Computed values

* NASICON-type AgTi2(PO4)3: HSE06 theoretical E_g 3.7 eV
* scheelite-type YVO4: r2SCAN high-frequency dielectric constant 4.62
* KNbO3 [Pnma, no. 62]: PBEsol total (electronic + ionic) dielectric constant 68; vs observed: KNbO3 (Amm2): static permittivity 700 (293 K, approximate value)
* CaC [Immm, no. 71]: r2SCAN net magnetic moment μ 0.0 Bohr magnetons per atom
* Tl2SnGeI6 [R3, no. 146]: HSE06 theoretical E_g 1.4 eV
* Ca3InN [Pm-3m, no. 221]: PBEsol density 3.56 g/cm3, total DOS at the Fermi energy 0.65 per eV per atom
* OsIrAl2 [Fm-3m, no. 225]: r2SCAN density 13.52 g/cm3, energy above the lowest-energy combination of other phases 2 meV per atom, cohesive energy (E_coh) 6.39 eV atom⁻¹, total DOS at the Fermi energy 0.40 per eV per atom
* Na7InS3 [P-3m1, no. 164]: r2SCAN+rVV10 formation energy from the elements -1.0 eV atom⁻¹
* BaHfTe4 [C2/m, no. 12]: HSE06 theoretical E_g 0.0 eV
* Sb2SI [R-3m, no. 166]: rev-vdW-DF2 density 5.37 g/cm3, energy above the lowest-energy combination of other phases 61 meV per atom, total DOS at the Fermi energy 0.02 per eV per atom
* Tl2CuNbSe4 [C2, no. 5]: a calculation of effective masses (r2SCAN on HSE06's structure, without spin-orbit coupling) minimum eigenvalue of the hole effective-mass tensor 1.11 m_e, largest principal effective mass of holes 4.77 m_e, energy separation to the next band at the valence band maximum 0.39 eV, minimum CB to CB+1 separation ΔE_min around the CBM 0.49 eV, minimum energy spacing between the highest and second-highest valence bands near the band edge 0.25 eV, mean m* of the heavier charge carrier (r²SCAN) 1.54 m_e
* BeO [I4/m, no. 87]: r2SCAN net magnetic moment μ 0.0 Bohr magnetons per atom
* doubly ordered perovskite NaLaMgWO6 [P21, no. 4]: HSE06 theoretical direct gap E_g^dir 4.84 eV
* CsCaI3 [P63/mmc, no. 194]: G₀W₀@r2SCAN (with r2SCAN's spin-orbit coupling added) theoretical minimum direct band gap (G0W0+SOC) 5.81 eV, theoretical G₀W₀+SOC gap difference E_g(direct) − E_g(fundamental) 0.00 eV
* post-perovskite NaZnF3 [Cmcm], temperature: 300: Boltzmann equation in PET-MAD (on a structure that the potential relaxed and DFT didn't) mean lattice thermal conductivity κ_L at 300 K (BTE, machine learning potential) 2.70 W/mK, maximum directional lattice thermal conductivity κ_lat at T = 300 K (BTE with MLIP force constants) 3.40 W/mK, smallest eigenvalue of κ_lat (ML potential, phonon BTE, T = 300 K) 1.90 W/mK, MLIP-based Boltzmann-transport lattice thermal conductivity anisotropy (highest/lowest direction) at 300 K 1.79, mean lattice contribution to the thermal conductivity at 300 K with all elements monoisotopic (Boltzmann equation, machine-learnt potential) 2.80 W/mK, average phonon broadening relative to mode frequency at 300 K from the BTE with a machine-learning force field 5.8 %
* AlBr2F [Immm, no. 71]: r2SCAN+rVV10 atomic volume 21 A^3/atom
* Be2Os(CN)6 [Immm]: PBEsol density 2.16 g/cm3
* CaCd2P2 [P-3m1, no. 164]: HSE06 assured hole Fermi surface complexity factor (HSE06) 1.3, assured hole density-of-states effective mass (HSE06) 0.69 m_e, smallest HSE06 direct gap between the first and second conduction bands near the band edge (up to 5 eV) 0.19 eV, larger of the average electron and hole effective masses in HSE06 0.57 m_e
* Na2NbVN4 [P4mm, no. 99]: HSE06 theoretical direct gap E_g^dir 0.73 eV
* MgSnP2 [I-42d]: r2SCAN high-frequency dielectric constant 8.13, lowest Γ-point optical vibrational wavenumber 91 cm⁻¹, highest optical phonon frequency for q → 0 including the nonanalytic term 388 cm⁻¹
* ZrSb2 [P4/nmm, no. 129]: r2SCAN+rVV10 density 7.61 g/cm3, energy above the lowest-energy combination of other phases 63 meV per atom, cohesive energy (E_coh) 4.46 eV atom⁻¹, total DOS at the Fermi energy 0.39 per eV per atom
* Mg2SnCl6 [P-31m, no. 162]: DD-RSH-CAM with spin-orbit coupling theoretical minimum direct energy gap less the fundamental gap with the dielectric-dependent range-separated hybrid DD-RSH-CAM 0.00 eV
* LiBiSe2 [Fdd2, no. 43]: a switching path (energies and Berry phases in r2SCAN+D4) theoretical polarization switching field 0.2 MV/cm
* Ti5Ga2C3 [R-3m, no. 166]: r2SCAN width of the photon-energy range with indefinite permittivity 0.00 eV, chroma √(a*² + b*²) 3, L* 76, a* value 3, yellowness (b*) 2, minimum plasma frequency over polarization directions 1.47 eV
* TaNbS [P4/nmm, no. 129]: r2SCAN root-mean-square band velocity at E_F 3.40 10⁵ m/s
* CsKHfO3 [I4mm, no. 107]: r2SCAN, of the electrons alone, at long wavelengths refractive index 1.816, linear birefringence 0.091
* BeWN2 [R3m]: r2SCAN density 10.34 g/cm3, energy above the lowest-energy combination of other phases -89 meV per atom, cohesive energy (E_coh) 6.25 eV atom⁻¹
* SrLa2O4 [Pnma, no. 62]: r2SCAN density 6.12 g/cm3, energy above the lowest-energy combination of other phases 43 meV per atom, cohesive energy (E_coh) 6.44 eV atom⁻¹
* PrPd6In6 [P6/mmm, no. 191]: r2SCAN+rVV10 atomic volume 19 A^3/atom
* Ba4HgGa [P4/mmm, no. 123]: r2SCAN net magnetic moment μ 0.0 Bohr magnetons per atom
* In6MoO12 [R-3], temperature: 300: Boltzmann equation in PET-MAD, on a structure that the potential relaxed and DFT didn't mean lattice thermal conductivity κ_L at 300 K (BTE, machine learning potential) 1.90 W/mK, maximum directional lattice thermal conductivity κ_lat at T = 300 K (BTE with MLIP force constants) 2.38 W/mK, smallest eigenvalue of κ_lat (ML potential, phonon BTE, T = 300 K) 1.66 W/mK, MLIP-based Boltzmann-transport lattice thermal conductivity anisotropy (highest/lowest direction) at 300 K 1.43, mean lattice contribution to the thermal conductivity at 300 K with all elements monoisotopic (Boltzmann equation, machine-learnt potential) 1.90 W/mK, average phonon broadening relative to mode frequency at 300 K from the BTE with a machine-learning force field 6.8 %
* o-SiP2 [Pnma, no. 62]: r2SCAN+rVV10 (remark: without LO-TO splitting) highest phonon wavenumber at q = 0 (without LO–TO splitting) 544 cm⁻¹; vs observed: SiP2 (Pa-3): highest zone-centre phonon 485 cm⁻¹ (Raman scattering)